First-principles data

DD-RSH-CAM with spin-orbit coupling run on PbVO3Cl (space group Pnma), on the r2SCAN+rVV10 structure finished: calculated direct band gap = 4.11 eV [measured: band gap = 2.25 eV (powder, diffuse reflectance)]
PBE0 run on bixbyite yttrium oxide finished: calculated direct band gap = 6.43 eV [measured: band gap = 5.6 eV (approximate value)]
SCAN run on CaZn2P2 (space group P-3m1) finished: calculated direct band gap = 1.39 eV
HSE06 with spin-orbit coupling run on orthorhombic SiP (space group Cmc21), on the r2SCAN+rVV10 structure finished: calculated direct band gap = 1.99 eV [measured: band gap = 1.71 eV]
DD-r2SCANH with spin-orbit coupling run on LiYF4 (space group I41/a), on the r2SCAN structure finished: calculated direct band gap = 13.65 eV [measured: band gap = 10.5 eV]
DD-RSH-CAM with spin-orbit coupling run on thallium(I) sulfide (space group R3), on the r2SCAN+rVV10 structure finished: calculated direct band gap = 1.31 eV [measured: band gap = 1.12 eV (anti-CdI2-type superstructure, optical absorption)]
LC-ωPBE run on inverse spinel cobalt gallate (space group Imma), on the r2SCAN+U structure finished: calculated direct band gap = 8.09 eV
QSGW run on palladium iodate (space group Pbca), on the r2SCAN+rVV10 structure finished: calculated direct band gap = 4.20 eV
an optimally tuned hybrid run on Ca5(BO3)3F (space group Cm), on the r2SCAN structure finished: calculated direct band gap = 7.80 eV
an optimally tuned hybrid with spin-orbit coupling run on wurtz-kesterite Li2ZnSnSe4, on the r2SCAN structure finished: calculated direct band gap = 3.09 eV [measured: band gap = 2.0 eV (monoclinic)]
an optimally tuned hybrid with spin-orbit coupling run on KIn(TeO3)2 (space group Pnma), on the r2SCAN structure finished: calculated direct band gap = 4.91 eV
PBE0 run on orthorhombic BaI2 (space group Pnma) finished: calculated direct band gap = 5.12 eV
optB88-vdW run on rock-salt AgCl (space group Fm-3m) finished: calculated direct band gap = 2.92 eV [measured: smallest direct gap = 5.15 eV]
QSGW run on cesium iodate (space group R3m), on the r2SCAN structure finished: calculated direct band gap = 6.63 eV [measured: band gap = 4.2 eV (powder)]
HSE06+D3 run on orthoferrite YbFeO3 (space group Pnma) finished: calculated direct band gap = 3.65 eV [measured: optical gap = 2.1 eV (orthorhombic)]
revPBE+D3 run on strontium aluminate (space group P2_1) finished: calculated direct band gap = 4.52 eV [measured: band gap = 6.5 eV]
HSE06+D3 run on Sr2CuO2Br2 (space group I4/mmm) finished: calculated direct band gap = 3.32 eV
G0W0 from r2SCAN run on InSb2S4Cl (space group C2/m), on the r2SCAN+rVV10 structure finished: calculated direct band gap = 2.43 eV [measured: band gap = 1.8 eV (UV-vis diffuse reflectance)]
PBEsol-1/2 run on Na3MoO4Cl (space group P4/nmm), on the r2SCAN structure finished: calculated direct band gap = 5.53 eV
HISS run on willemite-type zinc germanate, on the r2SCAN structure finished: calculated direct band gap = 5.09 eV [measured: band gap = 4.68 eV]
PBEsol run on NaSmP2S6 (space group P2_1/c) (remark: 4f levels left out) finished: calculated direct band gap = 2.76 eV
r2SCAN0 run on Tl4PbTe3 (space group I4/mcm), on the r2SCAN+rVV10 structure finished: calculated direct band gap = 1.16 eV [measured: band gap = 0.19 eV (tetragonal, single crystal, ellipsometry / UV-vis diffuse reflectance)]
B3LYP run on RbCuZrSe3 (space group Cmcm) finished: calculated direct band gap = 1.52 eV [measured: band gap = 0.95 eV (diffuse reflectance)]
r2SCANh run on cubic scandium fluoride finished: calculated direct band gap = 8.76 eV
revPBE run on Ba4Ru3O10 (space group Cmce) finished: calculated direct band gap = 0.23 eV
HSE06 with spin-orbit coupling run on calciotantite (CaTa4O11), on the r2SCAN structure finished: calculated direct band gap = 5.09 eV [measured: band gap = 4.5 eV (optical transmission)]
B3LYP run on Bi2Hg3S2Cl8 (space group C2/m), on the r2SCAN+rVV10 structure finished: calculated direct band gap = 4.45 eV [measured: band gap = 3.26 eV (optical measurement)]
DD-RSH-CAM run on tetragonal thallium monoselenide (space group I4/mcm), on the r2SCAN+rVV10 structure finished: calculated direct band gap = 1.06 eV [measured: smallest direct gap = 1.05 eV (along c, polarised optical measurement)]
rev-vdW-DF2 run on Na2MnGe2Se6 (space group I4/mcm) finished: calculated direct band gap = 0.98 eV
optB86b-vdW run on Pb4(BO3)2(SO4) (space group P2_1/c) finished: calculated direct band gap = 3.16 eV [measured: band gap = 4.03 eV (monoclinic)]
DD-RSH-CAM run on CsAg5Te3 (space group P4_2/mnm), on the r2SCAN+rVV10 structure finished: calculated direct band gap = 0.68 eV
HSEsol run on Na2CdSnS4 (space group C2) finished: calculated direct band gap = 3.00 eV